How well do first-principles methods describe K3In(IO3)6 (P-1)?

Volume
- measured: 16.76 Å³/atom (293 K, diffraction)
- calculated, r2SCAN: 16.76 Å³/atom